Calculated properties

bixbyite dysprosia, Sb_Dy, site 8a at 0 0 0 by HSE06 (remark: 4f levels left out) => (+2/0) thermodynamic transition level above the valence band edge 3.16 eV, (+2/0) thermodynamic transition level below the conduction band edge 2.33 eV, (0/-2) thermodynamic transition level above the valence band edge 4.50 eV, (0/-2) thermodynamic transition level below the conduction band edge 0.99 eV
α-magnesium sulfate, Al_Mg by r2SCAN with HSE06 band edges (remark: further charges may be stable) => (+1/0) thermodynamic transition level above the valence band edge 4.81 eV, (+1/0) thermodynamic transition level below the conduction band edge 2.98 eV
RbSbBrF3 (P-1), (1-10) surface, ending in F over Sb, from the bulk band edges by HSE06 => CBM depth below vacuum 1.97 eV
Pd₀.₅Rh₀.₅Si (Pnma), randomly mixed alloy by r2SCAN => volume 14.2 Å^3/atom
wurtzite GaN (P63mc), In on Ga's site by HSE06 (remark: shallow levels aren't counted) => charge state with the lowest formation energy at every E_F in the gap 0 e
monoclinic bismuth scandate by r2SCAN => volume 13.8 Å^3/atom [observed: BiScO3 (C2): volume 13.73 Å³/atom (diffraction)]
γ-germanium nitride (Fd3̄m), N_Ge, site 8a at 0.12 0.12 0.12 by HSE06 (remark: further charges may be stable) => (+1/-1) thermodynamic transition level above the valence band edge 2.05 eV, (+1/-1) thermodynamic transition level below the conduction band edge 1.39 eV, (-1/-2) thermodynamic transition level above the valence band edge 3.40 eV, (-1/-2) thermodynamic transition level below the conduction band edge 0.04 eV
spinel zinc indate, Inᵢ, in the growth that favours it most by r2SCAN with HSE06 band edges (remark: further charges may be stable) => E_form (E_F at midgap) -2.11 eV
La₅Zn₂Sn intermetallic (I4/mcm), (100)-oriented surface, terminated by 2 La over Zn by r2SCAN => La surface-atom displacement along the outward normal, referenced to the slab center -0.23 Å
Cs₃LiTi₇O₁₆ (cesium lithium titanium oxide) (P1), v_O, site 1a at 0.15 0.44 0.23 by r2SCAN with HSE06 band edges (remark: further charges may be stable) => (+2/+1) thermodynamic transition level above the valence band edge 3.54 eV, (+2/+1) thermodynamic transition level below the conduction band edge 1.02 eV
Y2CoC (Immm), (001) surface, ending in Y over CoC by r2SCAN+rVV10 => magnetization integrated within the sphere around each topmost Co atom 1.17 μ_B
Sr₂Zr₃O₈ (strontium zirconium oxide) (C2/m), self-trapped hole polaron by r2SCAN => E_ST 0.77 eV, height of the level above the top of the valence band 2.15 eV, distortion energy E_dist 1.38 eV
Mg₂ZnS₃ (magnesium zinc sulfide) (Cc), Zn_S, site 4a at 0.38 0.08 0.13 by r2SCAN with HSE06 band edges (remark: further charges may be stable) => (0/-1) thermodynamic transition level above the valence band edge 3.53 eV, (0/-1) thermodynamic transition level below the conduction band edge 0.57 eV
La₂MgNiO₆ (lanthanum magnesium nickel oxide) (R3̄), v_Ni by r2SCAN with HSE06 band edges (remark: further charges may be stable) => (-2/-3) thermodynamic transition level above the valence band edge 1.41 eV, (-2/-3) thermodynamic transition level below the conduction band edge 1.26 eV, (-3/-4) thermodynamic transition level above the valence band edge 1.56 eV, (-3/-4) thermodynamic transition level below the conduction band edge 1.11 eV
Sc₂GeO₅ (110) (C2/c), terminated by O over 2 O, from the bulk band edges by HSE06 => CBM depth below vacuum 1.87 eV
GdReB4 (Pbam), (010) surface, ending in B over B and Gd by r2SCAN => B surface-atom displacement along the outward normal, referenced to the slab center -0.18 Å
La(CO3)F (P-62m), (10-10) surface, ending in O over C by r2SCAN => O surface-atom displacement along the outward normal, referenced to the slab center -0.08 Å
VAu₅ intermetallic (Cmmm), (110)-oriented surface, terminated by a half layer of Au over Au and Au by r2SCAN => work function φ 4.86 eV
La₀.₅Bi₀.₅VO₄ (I4₁/amd), randomly mixed alloy by r2SCAN => mean nearest-neighbour La–O distance 2.50 Å, mean nearest-neighbour Bi–O distance 2.46 Å
orthorhombic inverse perovskite Ca₃SiO (Pnma), vanadium dopant on a Ca site, site 4c at -0.0 0.25 0.04, in the growth that favours it most by r2SCAN with HSE06 band edges => E_form (E_F at midgap) 1.96 eV
Ca₃AsCl₃ (Pm3̄m), v_Cl by r2SCAN+rVV10 with HSE06 band edges => (+1/0) thermodynamic transition level above the valence band edge 1.57 eV, (+1/0) thermodynamic transition level below the conduction band edge 1.16 eV
LiSi₂N₃ (Cmc2₁), Mg_Li by r2SCAN with HSE06 band edges => no. of unpaired electrons for defect charge +1 0.00, no. of unpaired electrons for defect charge 0 1, no. of unpaired electrons for defect charge -1 0.00
HgAsP (Cm) by r2SCAN+rVV10 => exfoliation energy 34.8 meV/Å^2, E_exf per atom 224 meV per atom, vacuum level difference between the two sides of the monolayer 0.28 eV
marcasite-type FeSe2 (Pnnm), P on Se's site, in the growth that favours it most by r2SCAN with HSE06 band edges (remark: further charges may be stable) => E_form (E_F at midgap) 0.54 eV
Rb₂SiAs₂ (130) (Ibam), terminated by Rb over As and As by r2SCAN+rVV10 => energy of the lowest unoccupied surface state below the CBM 0.17 eV, isotropic part of the surface stress tensor (positive for tension) 0.2 N/m
Li2C6H4O8S2·2H2O (P-1), Li vacancy, in equilibrium with the phases into which the crystal would decompose by r2SCAN+rVV10 with HSE06 band edges (remark: further charges may be stable) => formation energy E_f of the defect with charge -1 for a Fermi level at the top of the valence band 2.58 eV
Li₂SnSe₃ (lithium tin selenide) (Cc), v_Sn, in the growth that favours it most by r2SCAN+rVV10 with HSE06 band edges => E_form (E_F at midgap) 1.78 eV
CaLaPS (101̄7) (R3m), terminated by a half layer of S over La, from the bulk band edges by r2SCAN+rVV10 => valence band maximum below the vacuum level 4.49 eV
2H-MoSeS (P63mc), Re on Mo's site by r2SCAN+rVV10 with HSE06 band edges => no. of unpaired electrons for defect charge +1 0.00, no. of unpaired electrons for defect charge 0 1, no. of unpaired electrons for defect charge -1 0.00
CaF₂ (calcium fluoride) (Fm3̄m), Na_Ca by HSE06 (remark: shallow levels aren't counted) => maximum stable charge 1 e, most negative thermodynamically stable charge state -1 e
Cs₃NaPb₄ intermetallic (Cmcm), (010)-oriented surface, terminated by Cs over 2 Pb by r2SCAN => Cs surface-atom displacement along the outward normal, referenced to the slab center -1.34 Å
chalcopyrite BeSiAs₂ (I4̄2d), neutral v_As, As-rich by r2SCAN => defect formation energy 3.49 eV